Experiment gives Nd(HCO2)(SO4)·H2O (P41) a volume of 10.94 Å³/atom (296 K, diffraction). Within r2SCAN, Nd(HCO2)(SO4)·H2O (space group P4_1) is found to have a cell volume per atom of 11.0 Å³/atom. Ti3GaC2 (space group P63/mmc) was studied in anisotropic Eliashberg theory in r2SCAN, where its r2SCAN superconducting critical temperature from the anisotropic Eliashberg equations with any spin–orbit coupling (SOC) correction applied equals 0.0 K. Hf3Ga3C (space group Fd-3m) was studied in r2SCAN, where its magnetization M equals 0.00 μ_B/atom. SmAg2Zn3 (10-10) (space group P6/mmm) was studied in r2SCAN, where its surface energy per unit area equals 1.14 J/m2. Within an optimally tuned hybrid (PBE-based), Lu2MoO6 (space group C2/c) is found to have a tuned SR EXX fraction of 29.2 % and a second central moment of the Wannier function used in the tuning procedure of 1.16 Å². SmSnBi (131) (space group Cmcm) was studied in r2SCAN+rVV10, where its surface energy per unit area equals 0.92 J/m2. Measurements on TiB2 (P6/mmm) find a resistivity of 9 μΩ cm (298 K). Within phonons alone in r2SCAN, at 300 K, AlB2-type TiB2 is found to have an electron λ_mfp (300 K, r2SCAN, any SOC correction applied) of 37.8 nm and a phonon contribution to the electrical resistivity at 300 K of 6.69 μΩ cm. Within r2SCAN, La4N3H (space group Cmmm) is found to have a ΔE_f of -1.29 eV atom⁻¹. Within r2SCAN, C15b MgCu4Sn is found to have a magnetization M of 0.00 μ_B/atom. Within PBEsol, Sc3Ir3Ge2B (space group P-62m) is found to have an intrinsic resistivity at 300 K of 23.9 μΩ cm. Within r2SCAN, Ti2VPd (space group P4/mmm) is found to have a bulk elastic modulus of 140 GPa. Be2GeSiP4 (space group I-4) was studied in DD-r2SCANH with spin-orbit coupling, where its difference between the lowest direct and fundamental band gaps (E_dir − E_g) in DD-r2SCANH equals 0.44 eV. Within r2SCAN, CsDyBeTe3 (space group Cmcm) (remark: 4f moments left out) is found to have a magnetization M of 0.00 μ_B/atom. Within r2SCAN, La2PtSi2 (space group C2/m) is found to have a cell volume per atom of 23.7 Å³/atom. Cu2CoSiO5 (space group C2/m) (temperature: 300) was studied in Boltzmann equation in the hybrid HSE06 (remark: without scattering by spins), where its average lattice thermal conductivity at 300 K from the Boltzmann transport equation (HSE06) equals 2.92 W/(m K), its HSE06 Boltzmann-transport lattice thermal conductivity κ_l along the poorest-conducting direction at 300 K equals 1.69 W/(m K) and its κ_L,max/κ_L,min at 300 K (HSE06, BTE) equals 2.53. When PbSb2O6 (P-31m) is measured, the volume is 14.49 Å³/atom (diffraction). Within r2SCAN, PbSb2O6 (space group P-31m) is found to have a cell volume per atom of 14.7 Å³/atom.